| Crystal | Space group | Case | Method | Remark | Computed energy gap [eV] | observed |
|---|---|---|---|---|---|---|
| MnAl2Ga | P63/mmc | spins parallel | DFT-r2SCAN | - | 0.00 | - |
| monoclinic ordered AsSe1.5S0.5 | Cm, monoclinic | using the Sb2Se3S cell parameters | DFT (LDA) | - | 0.48 | - |
| Cs3K2AuBi2 | R-3m | +1.8% shear strain between [0001] and [11-20] | DFT-HSE06 | - | 0.97 | - |
| CFN | Imm2 | at 3 GPa | mTASK | - | 8.23 | - |
| trigonal ordered Hf0.5Zr0.5SiC2 | P3m1, trigonal | +4.5% (0001) biaxial strain, out-of-plane dimension fixed | DFT-HSE06 | - | 1.77 | - |
| KAlSe2O8 | P-3m1 | at 8 GPa | RS-DDH | - | 7.08 | - |
| monoclinic Sb7O5F11 | C2, monoclinic | under 5 GPa pressure | DFT-HSE06 | - | 4.88 | - |
| C26H12Se8 | P-1 | on the lattice of C26H12S8 | HSE06+D3(BJ) | - | 1.87 | - |
| trigonal ordered In0.625Ga0.375Se0.875S0.125 | P3m1, trigonal | - | GW (G0W0@PBEsol) | - | 1.27 | - |
| trigonal ordered Ga1.5Al1.5P2N | P3m1, trigonal | (11-20)-plane biaxial strain: -1.2% | PBE0 | - | 1.38 | - |
| rhombohedral TlGaSeTe | R3m, rhombohedral | - | HISS+SOC | - | 0.00 | - |
| tetragonal VNb9 | P4/mmm, tetragonal | - | DFT-r2SCAN | - | 0.00 | - |
| tetragonal Sr2Ni3ZnGe4 | P-4m2, tetragonal | using the Sr2Pt3ZnGe4 cell parameters | HSE12 | - | 0.00 | - |
| Au3PSe4 | Pmn21 | - | AM05 | - | 0.00 | - |
| trigonal Ga2B2N3Sb | P3m1, trigonal | - | DFT-HSE06 | - | 0.00 | - |
| VRuCoGa | F-43m | - | DFT-PBEsol | - | 0.00 | - |
| tetragonal CuIn5 | P4/mmm, tetragonal | -4.5% (100) biaxial strain, out-of-plane dimension fixed | vdW-DF3-opt1 | - | 0.00 | - |
| SrAl2O4 | P21 | -1.5% biaxial strain in the (100) plane | DFT (LDA) | - | 4.26 | unstrained SrAl2O4 (P21): optical gap 6.5 eV (onset of fundamental absorption in VUV spectra) |
| tetragonal MgCuSTe | P4/mmm, tetragonal | under 3 GPa pressure | DFT-r2SCAN | - | 0.00 | - |
| V5Co | Cmmm | -0.75% biaxial strain in the (001) plane | DFT-PBEsol | - | 0.00 | - |
| triclinic NiPtAl12 | P-1, triclinic | - | N12-SX | - | 0.00 | - |
| Sn5STe4 | Imm2 | - | DFT-HSE06 | - | 0.00 | - |
| tetragonal ZrCd2Sb | I-4m2, tetragonal | using the ZrZn2Sb cell parameters | HSEsol | - | 0.00 | - |
| hexagonal Ta4AuHgC2 | P-6m2, hexagonal | using the Hf4AuHgC2 cell parameters | DFT-r2SCAN | - | 0.00 | - |
| orthorhombic ordered CdS0.25Se0.75 | Pmm2, orthorhombic | - | GLLB-SC | - | 1.52 | - |
| Ag2ZnGeSe2Te2 | C2 | - | PBEsol+D3(BJ) | doubtful: the gap is so narrow that the bands may be crossed or inverted | 0.02 | - |
| rhombohedral InB6Sb7 | R3, rhombohedral | - | SCAN+rVV10 | - | 0.77 | - |
| tetragonal MgHF | I41md, tetragonal | - | DD-r2SCANH | - | 8.41 | - |
| monoclinic SnGe2Te3 | P21/m, monoclinic | - | rev-vdW-DF2 | doubtful: the gap is so narrow that the bands may be crossed or inverted | 0.06 | - |
| monoclinic PbSnCdSe3 | P21/m, monoclinic | - | SOGGA | - | 0.64 | - |
| HfZrTiSe6 | Cm | -1% uniaxial strain along [100] | rev-vdW-DF2 | - | 0.00 | - |
| tetragonal Ti4CrN4 | I4/m, tetragonal | +3.6% (001) biaxial strain, out-of-plane dimension fixed | PBEsol+DMFT | - | 0.00 | - |